First-principles data

Within PET-OMat-S (machine-learned potential), a neutral Na vacancy (11-fold site) in Na3CuO2 [Ibam] (24-atom cell, from the pure elements) is found to have a formation energy E_f of 1.31 eV. a (1 1 0)-oriented cubic ZrCoBi surface [F-43m] (t_film = 8.8 Å) was studied in SCAN, where its calculated minimum direct energy gap equals 0.377 eV. Within PET-OMat-S (machine-learned potential), orthorhombic Ge7SnSi2 [Imm2] is found to have an atomic volume of 24.3 Å³/atom. orthorhombic TaW2 [Fmmm] was studied in GGA-PBEsol, where its atomic volume equals 16.2 Å³/atom. tetragonal NiAg [P4/mmm] was studied in revPBE (remark: doubtful: it includes the strain energy of another functional's geometry), where its mixing energy relative to Ni and Ag in the Fm-3m structure equals 292.3 meV atom⁻¹. Experiment gives Au3In (Pmmn) a = 4.746, b = 5.864, c = 5.168 Å (diffraction, on the paper's own axes). epsilon-Au3In was studied in GGA-PBEsol, where its length of lattice vector a equals 4.701 Å, its unit cell dimension b equals 5.909 Å, its cell length c equals 5.153 Å, its ρ_calc equals 16.37 g/cm³, its mean nearest-neighbour distance equals 2.902 Å and its min. internuclear distance equals 2.899 Å. monoclinic NiPdPt4Ge3 [Pm] was studied in GGA-PBE, where its ρ_calc equals 13.96 g/cm³, its mean nearest-neighbour distance equals 2.499 Å, its length of lattice vector a equals 6.695 Å, its unit cell dimension b equals 3.537 Å, its cell length c equals 6.714 Å and its ∠(a, c) of the conventional cell equals 119.5 degrees. Within GGA-PBEsol, tetragonal NaAuF4 [I4/mcm] is found to have a low-frequency dielectric constant of 5.0.